Calculations on TaReGe (Pnma, No. 62) with DFT (PBE) yield a ρ of 14.96 g/cc, an E_hull (compound itself excluded from the hull) of 187 meV per atom, a cohesive energy of 6.66 eV/atom and a Fermi-level density of states of 0.25 per eV per atom. Calculations on PaSe2Cl (P21/m) with r2SCAN meta-GGA yield a ρ of 6.18 g/cc, an E_hull (compound itself excluded from the hull) of 13 meV per atom and a cohesive energy of 4.84 eV/atom. Calculations on NaAuCO3 (I4/mcm) with r2SCAN meta-GGA yield a total magnetic moment per atom of 0.0 μ_B/atom. Calculations on CsCoO₂ (Pna2₁, No. 33) (transition: Néel) with r2SCAN+U fit to orders yield a molecular-field Néel point (fit to ordered spin states) of 1112 K, a Curie-Weiss temperature from energy mapping of -1198 K, a magnon bandwidth from energy mapping of 142 meV and a spin-wave velocity vsw from exchange constants fitted to different magnetic orders of 45.4 km s⁻¹. Calculations on LaCoB (P4/nmm) with r2SCAN+rVV10 yield an εd of occupied Co states of -2.29 eV. With r2SCAN meta-GGA, we obtain for inverse Heusler Fe₂NiSi a calculated energy band gap of 0.0 eV. With r2SCAN meta-GGA, we obtain for cubic TiAl₃ a total magnetic moment per atom of 0.0 μ_B/atom. With r2SCAN meta-GGA, we obtain for TiCo₂Ni (Cmcm, No. 63) a heat of formation of -0.2 eV/atom. With DFT (PBE), we obtain for Eu2Ge (Pnma) a heat of formation of -0.6 eV/atom. Calculations on Lu2AgTaO6 (R3) with r2SCANh yield a heat of formation of -3.1 eV/atom. With DFT (PBE), we obtain for Ce4BiN2Te (P4mm) a calculated energy band gap of 0.0 eV. Calculations on CaTa₂O₆ (P4/mmm, No. 123) with HSE06 hybrid DFT yield a calculated minimum vertical gap between the valence and conduction bands of 4.28 eV. With r2SCAN meta-GGA, we obtain for BaNi2F6 (Fm-3m) a ρ of 4.84 g/cc and a cohesive energy of 4.74 eV/atom. With DFT (PBEsol), we obtain for YFeSi (P4/nmm, No. 129) a mean atomic volume of 17 Å³/atom. Calculations on BaTa₂Se₃S (Cmm2, No. 35) with r2SCAN+rVV10 yield a G of 37 GPa and an E-modulus of 94 GPa. With r2SCAN meta-GGA, we obtain for Ga4AlAs5 (R3m) a ρ of 4.96 g/cc, an E_hull (compound itself excluded from the hull) of 1 meV per atom and a cohesive energy of 3.42 eV/atom. Calculations on BaSrPb (F-43m, No. 216) with HSE06 hybrid DFT yield a calculated energy band gap of 0.5 eV. Calculations on Tb₂Mg₇Ru (P4/mmm, No. 123) with DFT (PBEsol) (remark: 4f moments left out) yield a total magnetic moment per atom of 0.0 μ_B/atom. With r2SCAN meta-GGA, we obtain for CsK₂Sc(PO₄)₂ (P-3m1, No. 164) a ρ of 3.59 g/cc, an E_hull (compound itself excluded from the hull) of -12 meV per atom and a cohesive energy of 5.35 eV/atom. With r2SCAN+rVV10, we obtain for K₂AuP (Cmcm, No. 63) a ρ of 4.67 g/cc, an E_hull (compound itself excluded from the hull) of -63 meV per atom and a cohesive energy of 2.88 eV/atom. Calculations on RaThBr₆ (Pc, No. 7) with r2SCAN+rVV10 yield a ρ of 4.92 g/cc and a cohesive energy of 4.23 eV/atom. With r2SCAN meta-GGA, we obtain for GdTa₂Ge (Cmcm, No. 63) a mean atomic volume of 21 Å³/atom. Calculations on Mn₂OCl₂ (P-3m1, No. 164) with r2SCAN meta-GGA yield a ρ of 3.72 g/cc, an E_hull (compound itself excluded from the hull) of 111 meV per atom and a cohesive energy of 4.00 eV/atom. With r2SCAN meta-GGA, we obtain for V6Ge2C (C2/m) a total magnetic moment per atom of 0.0 μ_B/atom. Calculations on Mn₆PtSn₆ (Amm2, No. 38) with r2SCAN+rVV10 yield a heat of formation of -0.1 eV/atom. With DFT (PBE), we obtain for AlHF₂ (Ima2, No. 46) a mean atomic volume of 11 Å³/atom. With HSE06 hybrid DFT, we obtain for Y₂BiSe₃I₃ (Pmmn, No. 59) a calculated minimum vertical gap between the valence and conduction bands of 1.77 eV. Calculations on ZrI₃ (Cmcm, No. 63) with HSE06 hybrid DFT yield a calculated energy band gap of 1.1 eV. In the lab, Y3Sc2Al3O12 (Ia-3d) shows a volume of 11.55 Å³/atom (diffraction). Calculations on Y₃Sc₂Al₃O₁₂ garnet with r2SCAN meta-GGA yield a mean atomic volume of 12 Å³/atom. Calculations on Pd(BF₄)F (P2₁, No. 4) with r2SCAN meta-GGA yield a calculated energy band gap of 1.8 eV. With r2SCAN meta-GGA, we obtain for SrV₂O₆ (C2/m, No. 12) (non-spin-polarized) a calculated minimum vertical gap between the valence and conduction bands of 3.25 eV. Calculations on KNaTiO3 (C2/c) with r2SCAN meta-GGA yield a mean atomic volume of 14 Å³/atom.